At the DFT-PBEsol level, a GaCuPt₄(100) slab (space group C2/m, no. 12) (5.5 Å slab) shows a surface formation energy of 1.98 J/m^2.
According to DFT-PBEsol, TlO₃Br (space group R3m, no. 160) has a cell volume per atom of 17.4 Å³/atom.
According to DFT-r2SCAN, ordered FrBr₀.₄I₀.₆ (space group C2/m, no. 12) has a cell volume per atom of 58.1 Å³/atom.
At the r2SCAN+D3(BJ)-ATM level, C at the P position (C_P) in Al₃Ga₃N₄P₂ (space group P4̄m2, no. 115) (site fraction 1/8) shows a substitution energy E_sub of 0.64 eV.
According to MACE-MPA-0 (machine-learned potential), Al₈Cu₃Ag₂ (space group Cmmm, no. 65) has a K_0 of 87 GPa.
According to DFT-r2SCAN, IrFe₃ (space group R3̄m, no. 166) has a net magnetization of 2.33 Bohr magnetons per atom.
According to LDA (VWN), rock-salt PuSb has a net magnetization of 2.51 Bohr magnetons per atom. In the lab, it shows a saturation moment per atom of 0.335 μB (magnetization along the easy [100] axis).
According to HLE16, Rb at the Sr position (Rb_Sr) in PrSr₂SbO₆ (space group P2₁/c, no. 14) (Rb doping level: 25%) has a total spin magnetic moment of the cell of 3 μ_B and a largest local magnetic moment (spin contribution) of 1.955 μ_B.